We ran PBE+D3(BJ) on a sheet of Hf1 S1 Se1 in P3m1 (3 layers) and found that its cleaving energy is 0.43 J m-2.

We ran GGA-PBEsol on the neutral carbon interstitial in α′-Ag3In (32-atom cell, In-rich) and found that its formation energy E_f is 3.79 eV.

When gamma-Ca3P2O8 is calculated with GGA-PBEsol, the average volume per atom is 11.3 Å^3/atom. When Ca3P2O8 (R-3m) is measured, the volume is 11.42 Å³/atom (diffraction).

We ran DFT-LDA on Cl4 Hf1 in P2/c (remark: doubtful: it includes the strain energy of another functional's geometry) and found that its enthalpy of formation is -2.04 eV/atom. Experimentally, it has a formation enthalpy of -237 kcal/mol, or -2.06 eV/atom (298 K).

When LiAg3H4F8 in R-3m is calculated with GGA-PBEsol, the enthalpy of formation is -1.54 eV/atom.

We ran HSE06@PBE on As1 Ca8 I4 P2 Sb1 in P-1 and found that its computed electronic band gap is 2.06 eV.

When Hf2Zr3C2N3 in Immm is calculated with PET-MAD-S 1.6 (machine-learned potential), the enthalpy of formation is -1.67 eV/atom.

When Ge2 Hf1 Ti1 in Amm2 is calculated with PET-OMat-S (machine-learned potential), the lowest optical phonon frequency at Γ (imaginary shown as negative) is 57.56 cm^-1.

When Be2 Mg1 N1 P1 in C2/m is calculated with GGA-PBEsol, the average volume per atom is 10.7 Å^3/atom.

When a (001) film of Ag1 Cl1 (about 11 Å thick, with Na for the outermost Ag) is calculated with GGA-PBEsol, the nearest-neighbor distance averaged over all atoms is 2.720 Å, the vertical height h between the lowest and highest atoms is 8.382 Å and the nearest-neighbor distance between a substituted site and the rest of the film is 2.724 Å.

When Hg substituting for Ga in GaAlAsSb in Pmm2 (1 in 8) is calculated with MACE-MPA-0 (machine-learned potential), the substitution energy E_sub is 0.89 eV.

We ran r²SCAN on nitrogen substituting for carbon (site 2 of 6) in C1 Si1 in Pm (1 in 12) and found that its density of states N(E) averaged over approximately EF ± 0.4 eV is 0.033 states/eV per atom.

We ran rVV10 on a sheet of Ge2 Sb4 Se1 Te7 in Cm (2 layers) and found that its cleaving energy is 0.46 J m-2.

When In1 Mo3 Te3 in P6_3/m is calculated with GGA-PBE, the average volume per atom is 26.5 Å^3/atom.

When the alpha-Ga2O3 (0001) surface (9.0 Å film) is calculated with GGA-PBEsol, the ionisation energy is 6.94 eV.

We ran LDA+U on the Th2S3-type Ti2O3 (100) surface (11.7 Å film) and found that its WF is 4.68 eV. Measurements on Ti2O3 (R-3c) find a work function of 3.9 eV (single crystal, (10-12) face, UHV cleaved).

When the O4 Ru1 Ti1 (100) surface in P-42_1m (7.0 Å film) is calculated with r²SCAN, the nearest-neighbor distance averaged over all atoms is 1.865 Å, the distance between the top and bottom atomic planes of the slab is 6.759 Å and the smallest interatomic separation is 1.793 Å.

We ran PET-OMat-S (machine-learned potential) on WMoIrCo4Cu in Pm and found that its Hill shear modulus is 112.3 GPa, its VRH-averaged elastic modulus E is 291.8 GPa, its maximum phonon frequency at Γ (simulation cell) is 264.9 cm^-1, its mixing enthalpy with respect to Amm2 WMoIrCo5 and Amm2 WMoIrCu5 is 31.36 meV atom⁻¹, its polycrystalline Poisson's ratio ν (Hill average) is 0.299 and its longitudinal acoustic velocity (polycrystalline average) is 5.507 km s⁻¹.

When the Co3 Fe1 (111) surface in Pm-3m (6.0 Å film) is calculated with DFT-LDA (remark: doubtful: it includes the strain energy of another functional's geometry), the γ_surf is 2.71 J m-2.

When a neutral antimony monovacancy (next to 1 Ga and 3 In) in Al1 Ga1 In2 Sb4 in R3m (32-atom cell, from the pure elements) is calculated with DFT-LDA (remark: doubtful: it includes the strain energy of another functional's geometry), the formation energy E_f is 2.60 eV.

When the C2 Ti1 V1 (11-20) surface in R-3m (7.5 Å film) is calculated with MACE-MPA-0 (machine-learned potential), the γ_surf is 2.88 J m-2.

When a sheet of Ge2 S1 Se1 in P2_1/m (2 layers) is calculated with optB88-vdW, the E_vac − E_CBM is 3.77 eV.

We ran GGA-PBEsol on C3 Hf1 Nb1 Ta1 in I4mm and found that its average volume per atom is 11.3 Å^3/atom.

When zinc substituting for gallium (site 2 of 5) in Al2 As7 Ga5 in Cm (1 in 15) is calculated with PBE+D3(BJ), the computed largest energy gap near the Fermi level is 0.510 eV and the computed ε(lowest unoccupied) − ε(highest occupied) is 0.000 eV.

When the (100) surface of orthorhombic PtSi in Pnma (5.6 Å film) is calculated with GGA-PBEsol, the γ_surf is 1.74 J m-2.

When a sheet of Cr2 Ge1 Si1 Te6 in R3 (2 layers) is calculated with r2SCAN+rVV10, the largest local magnetic moment (spin contribution) is 3.137 μ_B.

When a sheet of Mg1 Sn1 Te4 Ti1 in R3m (2 layers) is calculated with r²SCAN, the magnetization M is 0.06 Bohr magnetons per atom.

We ran HSE on a (11-20) film of Al1 As2 B1 (about 9 Å thick ({110} on the underlying cubic axes), with P for the outermost As) and found that its E_vac − E_CBM is 4.37 eV.

We ran DFT-LDA on the neutral fluorine self-interstitial in Cl1 F1 Pb1 in Pmmn (under -2% of biaxial strain in the (100) plane, 24-atom cell, from the pure elements) (remark: doubtful: it includes the strain energy of another functional's geometry) and found that its formation energy E_f is -0.34 eV.

When O2 Sn1 in P3_221 is calculated with HSE, the computed electronic band gap is 3.41 eV. Measurements on O2 Sn1 (P42/mnm) find a band gap of 3.5 eV (n-type electrode).

When In1 N2 Sc1 in P4/mmm is calculated with vdW-DF-cx, the average electron effective mass is 0.12 m0.

We ran HSE on bromine substituting for selenium (next to 3 Zr) in Hf1 Se4 Zr1 in P-3m1 (under +1.5% of biaxial strain in the (0001) plane, 6.25% Br) (remark: doubtful) and found that its net μ_spin per cell is 0.500 μ_B and its largest local magnetic moment (spin contribution) is 0.082 μ_B.